Calculated properties

Within r²SCAN, TiO$_{2}$-II in Pbcn (-1% biaxial strain in the (001) plane) is found to have a lattice constant a of 4.500 Å, a lattice parameter b of 5.458 Å, a c of 4.935 Å, a theoretical density of 4.376 g/cm³, an avg. NN distance r$_{NN}$ of 1.867 Å and a minimum first-shell coordination distance d$_{min}$ of Ti of 1.867 Å. In the lab, TiO2 (Pbcn) shows a = 4.531, b = 5.501, c = 4.906 Å (powder, on the paper's own axes). In the lab, unstrained TiO2 (srilankite, Pbcn) shows a density of 4.37 g/cm³. ordered InP$_{0.8}$Sb$_{0.2}$ in Cm was studied in HSE06, where its lattice constant a equals 14.12 Å, its lattice parameter b equals 4.260 Å, its c equals 10.44 Å, its theoretical density equals 4.980 g/cm³, its avg. NN distance r$_{NN}$ equals 2.580 Å and its conventional unit cell angle β equals 119.5 deg. Within r²SCAN, RbScTe$_{2}$ in P6$_{3}$/mmc (+1.6% biaxial strain in the (0001) plane) is found to have a lattice constant a of 4.396 Å, a c of 16.75 Å, a theoretical density of 4.569 g/cm³, an avg. NN distance r$_{NN}$ of 3.152 Å, a minimum first-shell coordination distance d$_{min}$ of Sc of 2.990 Å and a d$_{max}$ from Sc to its first coordination shell of 2.990 Å. Within r²SCAN, ordered Ba$_{0.5}$Sr$_{0.25}$Ca$_{0.25}$S in Cmmm is found to have a lattice constant a of 8.750 Å, a lattice parameter b of 12.36 Å, a c of 4.376 Å, a theoretical density of 3.723 g/cm³ and an avg. NN distance r$_{NN}$ of 3.062 Å. Within r²SCAN, Ti$_{5}$S$_{4}$ in I4/m is found to have a lattice constant a of 9.382 Å, a c of 3.364 Å, a theoretical density of 4.122 g/cm³, an avg. NN distance r$_{NN}$ of 2.473 Å and a mean separation ⟨d⟩ between titanium and its 5 closest neighbors of 2.506 Å. ordered Cd$_{0.5}$Hg$_{0.5}$S in I-42d was studied in HSE06, where its lattice constant a equals 5.900 Å, its c equals 11.82 Å, its theoretical density equals 6.086 g/cm³, its avg. NN distance r$_{NN}$ equals 2.553 Å, its minimum first-shell coordination distance d$_{min}$ of S equals 2.549 Å and its d$_{max}$ from S to its first coordination shell equals 2.565 Å. Within HSE06, Ba$_{2}$ScO$_{3}$F in P4/nmm (-0.8% uniaxial strain along [001]) is found to have a lattice constant a of 4.142 Å, a c of 13.59 Å, a theoretical density of 5.508 g/cm³, an avg. NN distance r$_{NN}$ of 2.279 Å, a minimum first-shell coordination distance d$_{min}$ of O of 1.986 Å and a d$_{max}$ from O to its first coordination shell of 2.091 Å. LaAuO$_{2}$ in R-3m (+1.5% biaxial strain in the (0001) plane) was studied in HSE06, where its lattice constant a equals 3.929 Å, its c equals 17.69 Å, its theoretical density equals 7.750 g/cm³, its avg. NN distance r$_{NN}$ equals 2.114 Å, its minimum first-shell coordination distance d$_{min}$ of Au equals 1.999 Å and its d$_{max}$ from Au to its first coordination shell equals 1.999 Å. Within r²SCAN, Al$_{4}$CN$_{2}$O in I-42m is found to have a lattice constant a of 4.387 Å, a c of 8.954 Å, a theoretical density of 3.159 g/cm³ and an avg. NN distance r$_{NN}$ of 1.906 Å. Rb5NaSOTe in P4mm was studied in r²SCAN, where its lattice constant a equals 5.837 Å, its c equals 11.15 Å, its theoretical density equals 2.735 g/cm³ and its avg. NN distance r$_{NN}$ equals 2.833 Å. YBO$_{2}$Se in Cmc2$_{1}$ was studied in HSE06, where its lattice constant a equals 5.632 Å, its lattice parameter b equals 16.59 Å, its c equals 4.170 Å, its theoretical density equals 3.592 g/cm³, its avg. NN distance r$_{NN}$ equals 1.825 Å and its mean separation ⟨d⟩ between selenium and its 5 closest neighbors equals 2.960 Å. When it is measured, a = 5.662, b = 16.586 Å (on the paper's own axes). Ca$_{3}$AlN$_{3}$ in P4/mmm (+2% uniaxial strain along [001]) was studied in r²SCAN, where its lattice constant a equals 3.527 Å, its c equals 9.200 Å, its theoretical density equals 2.745 g/cm³, its avg. NN distance r$_{NN}$ equals 2.109 Å, its minimum first-shell coordination distance d$_{min}$ of N equals 1.751 Å and its d$_{max}$ from N to its first coordination shell equals 2.494 Å. Measurements on unstrained Ca3AlN3 (monoclinic, P21/c) find a density of 2.993 g/cm³ (single crystal, calculated from X-ray cell).